DFT-r2SCAN gives Ta2W2Ge3Si5 in Pm (+2.4% uniaxial strain parallel to [001]) a mean atomic volume of 14.8 Å³ per atom. PBE+D3(BJ) predicts that HfTiSe4 in C2/m ((001) in-plane biaxial strain of -0.75%) has a N(E) within ~0.2 eV of E_F of 0.210 states/eV per atom, a ΔE vs. the undeformed cell of 0.716 meV atom⁻¹ and a mean in-plane normal stress in the tension-positive convention of -0.591 GPa. DFT-r2SCAN gives Ba4PbZr5O15 in Cmmm an average electron effective mass of 0.56 m_0. PBE+D4 gives wurtzite CuCl in P63mc a calculated minimum direct band gap of 0.380 eV. Experimentally, CuCl (F-43m) has a band gap of 3.4 eV (direct). DFT-PBE predicts that LiMg6CrO8 in P4/mmm has a calculated E_gap of 0.20 eV. PET-OMAD-S (machine-learned potential) predicts that hexagonal diamond elemental silicon in P6_3/mmc has a lowest optical phonon frequency at Γ (imaginary shown as negative) of 83.96 cm^-1. DFT-r2SCAN gives δ-Ni5Ga3 (+2% uniaxial strain parallel to [001]) a mean atomic volume of 11.6 Å³ per atom. In experiments on unstrained Ni5Ga3 (Cmmm), the volume is 11.92 Å³/atom (diffraction). GW (G₀W₀@PBEsol) gives Y2GaAlO6 in P-6m2 (same cell size and shape as Sc2GaAlO6) a calculated minimum direct band gap of 5.976 eV.